First-principles data

[hybrid DFT (HSE06)] Na₂GeSe₃ (Cmc2₁): calculated direct gap E_g^dir = 2.64 eV [experiment: Na2GeSe3 (P21/c): band gap 2.6 eV (absorption edge in optical transmission)]
[hybrid DFT (HSE06)] cubic strontium titanate (Pm-3m): calculated direct gap E_g^dir = 3.71 eV, calculated band gap with SOC = 3.32 eV [experiment: smallest direct gap 3.75 eV (perovskite, ellipsometry), band gap 3.2 eV (bulk)]